First-principles data

compound, space group, case, experimental value, method, computed bandgap [eV]
ordered PbZr₀.₅Ti₀.₅O₃, P4/mmm, at 7.5 GPa, -, DFT-PBEsol, 2.21
Al4Se3S, P3m1, +3% biaxial strain in the (0001) plane, -, GW (G0W0@PBE), 1.93
hcp La, P6₃/mmc, -, "La (Fm-3m): band gap 0 eV (a metal, no gap)", PBE+SOC, 0.00
InCaRbP₂, P4̄m2, -1.2% biaxial strain in the (001) plane, -, DFT-PBEsol, 0.87
β-GaS, P63/mmc, -, band gap 2.5 eV, GW (G0W0@PBE), 2.38
W₃Ge₂Si₄, Fmm2, -1.6% biaxial strain in the (010) plane, -, DFT-r2SCAN, 0.00
W, -, -1% biaxial strain in the (001) plane, "unstrained W (Im-3m): band gap 0 eV (a metal, no gap)", DFT-PBE, 0.00
ordered Hf₁.₅Zr₁.₅C₂, P3m1, -, -, r2SCAN+rVV10, 0.00
WMoO6, P4/nmm, +1% biaxial strain in the (110) plane, -, HSE06@PBE, 1.39
ordered Ga₀.₅Al₀.₅, Cm, +4.5% shear strain between [001] and [010], -, DFT-r2SCAN, 0.00
ZrSe₃, P2₁/m, -, "optical gap 1.2 eV (ZrSe3 type, optical absorption)", optB88-vdW, 0.36
TiSiO₄, P6̄m2, "+1% uniaxial strain along [11-20], other dimensions held", -, AM05, 3.78